Computed values

Compound, Space group, System, experimental value, Theory, Remark, Result
MgZnGaAl₃O₈, R3m, +1.6% biaxial strain in the (0001) plane, -, DFT-PBEsol, -, lattice constant a 5.845 angstrom; length of lattice vector c 14.13 angstrom; mass per unit volume 4.389 g/cc; mean NN distance 1.944 angstrom; minimum distance from O to its nearest neighbors 1.927 angstrom; distance from oxygen to the furthest atom in its first coordination sphere 1.998 angstrom
chalcopyrite copper gallium diselenide, I-42d, -, "volume 21.76 Å³/atom (293 K, diffraction)", PBE+D3(BJ), -, volume per atom 22.1 Å³ per atom
intermetallic SmAuSn, P6₃mc, -, -, r²SCAN+D3(BJ), -, net magnetic moment μ 1.83 μ_B/atom
SrPbZrRuO₆, Pmmm, -, -, DFT-r2SCAN, -, DOS within ~0.2 eV of EF 0.461 states/eV per atom
cubic Laves phase Au₂Pb, -, -, "a = 7.96 Å (295 K, powder X-ray diffraction)", DFT-r2SCAN, -, lattice constant a 8.049 angstrom; mass per unit volume 15.32 g/cc; mean NN distance 3.009 angstrom
La₄MnFe₃Si₄ (lanthanum manganese iron silicide), P-4m2, -, -, MACE-MPA-0 (machine-learned potential), -, frequency of the lowest Γ-point optical mode (negative values denote imaginary frequencies) 29.05 1/cm
ScTa3Fe8, P3m1, spins ferromagnetic, -, WC, -, net magnetic moment μ 0.97 μ_B/atom
LaSiGeTaO₈, I-4m2, +1.5% biaxial strain in the (100) plane, -, PET-OMAD-S (machine-learned potential), -, strain energy Es 6.935 meV/atom; half-trace of the in-plane stress tensor (compression negative) 5.776 GPa
ZrSe₂ (zirconium diselenide), -, two-dimensional structure, -, DFT-r2SCAN, without LO-TO splitting, maximum zone-center phonon frequency (no LO-TO splitting) 260 1/cm
intermetallic FePtNi₂, P2/m, -, -, EAM (force field), -, frequency of the lowest Γ-point optical mode (negative values denote imaginary frequencies) 58.97 1/cm
intermetallic Ca₃Sr, Pm-3m, -, -, SCAN, -, formation energy from the elements 0.01 eV/atom
TlAlH₄ (thallium aluminum hydride), I4/mcm, -, -, DFT-r2SCAN, doubtful: the gap is so narrow that the bands may be inverted, harmonic average of the effective mass of holes over crystal directions 0.389 m0